Calculated properties

With r2SCAN+rVV10, we obtain for beta-stannous sulfide a layer exfoliation energy of 30.6 meV/Å² and an exfoliation energy per unit area without the van der Waals term of 13.4 meV/Å².
With r2SCAN+rVV10, we obtain for the (001) surface of ZrNb2Cl6 (P-1) a γ_surf of 0.21 J m-2.
Calculations on triclinic Ca16YCu31O64 (P-1) with r2SCAN+U, from the elastic constants yield a vL (polycrystal) of 6.39 km s⁻¹, a polycrystalline transverse sound velocity of 3.40 km s⁻¹ and a Debye characteristic temperature from elastic data of 497 K.
With r2SCAN+rVV10, we obtain for triclinic BiReO5 (P-1) a G of 17 GPa and a Young's modulus of 44 GPa.
Calculations on the (010) surface of Sm4Re3Al5 (C2) with r²SCAN yield a γ_surf of 1.69 J m-2.
With r2SCAN+U+rVV10, we obtain for triclinic NaTl23Cu7MoBr48 (P-1) a density of 6.37 g cm⁻³ and an energy relative to the most stable decomposition products of 24 meV atom⁻¹.
With r²SCAN, we obtain for the (001) facet of orthorhombic Lu2AcS4 (Cmcm) a γ_surf of 0.79 J m-2.
With r²SCAN, we obtain for orthorhombic CdGe2O5 (Pbam) a G of 77 GPa and a Young's modulus of 203 GPa.
With r²SCAN, we obtain for rhombohedral PbIn6Hf(BO3)8 (R-3) a bulk modulus of 157 GPa.
With band alignment (HSE06, as a correction to r2SCAN), we obtain for the (110) facet of orthorhombic Li6ZnO4 (Cmcm) (against: InP) (remark: from the mean of two faces 0.7 eV apart) a HSE06 conduction band offset relative to InP of 4.13 eV, a hole barrier height Φh from InP (HSE06) of -0.44 eV and a HSE06 min(CBO, VBO) vs. InP of -0.44 eV.
With r²SCAN, we obtain for a neutral Ga vacancy defect in tetragonal TaMo2Ga2B4 (P4_2/mmc) a total magnetic moment difference (cell with one vacancy minus perfect cell) of 0.00 Bohr magnetons.
Calculations on Cd2P3Cl (C2/c) with HSE06 yield a calculated energy gap of 1.91 eV. As measured, it has a band gap of 1.87 eV (powder).
With r²SCAN, we obtain for monoclinic Sc2WO6 (P2_1/c) an average volume per atom of 11.3 Å^3/atom.
With r²SCAN, we obtain for CsZr10O4N8 (P21/m) a density of 6.29 g cm⁻³, an energy relative to the most stable decomposition products of 27 meV atom⁻¹, an atomization energy per atom of 6.97 eV per atom and a Fermi-level density of states of 0.14 per eV per atom.
Calculations on the (118) facet of tetragonal TaC (tantalum(IV) carbide) (I4/mmm) with r²SCAN yield a γ_surf of 0.98 J m-2. In experiments on TaC (phase not stated), the mean surface energy is 1.29 J/m² (1373 K).
Calculations on cubic Li3Cr2(AsO4)3 (Ia-3d) with r2SCAN+U yield a density of 4.23 g cm⁻³ and an energy relative to the most stable decomposition products of 9 meV atom⁻¹.